First-principles data

- FeSn(BO₃)₂ [P1̄]: r2SCAN+U formation energy -2.26 eV atom⁻¹
- bowieite (Rh₂S₃): r2SCAN meta-GGA formation energy -0.63 eV atom⁻¹ [experiment: formation enthalpy = -262.47 kJ/mol, or -0.54406 eV/atom (298 K)]
- LiGeNbO₅ [Pnma]: r2SCAN meta-GGA formation energy -2.42 eV atom⁻¹
- CaCu3Co4O12 [Im-3]: r2SCAN meta-GGA formation energy -1.27 eV atom⁻¹
- CrSnIrO6 [P42nm]: r2SCAN+U formation energy -1.67 eV atom⁻¹
- La4Cu3MoO12 [P21/m]: r2SCAN meta-GGA formation energy -2.57 eV atom⁻¹
- Ta2C [Pnma]: r2SCAN meta-GGA formation energy -0.69 eV atom⁻¹ [experiment: Ta2C (P-3m1): formation enthalpy = -200.4 kJ/mol, or -0.6924 eV/atom (powder, 298 K, torsion-effusion CO equilibrium pressures at 1740-1900 K)]
- Sr₆N₂Te₃ [I4/mmm]: r2SCAN+rVV10 formation energy -1.45 eV atom⁻¹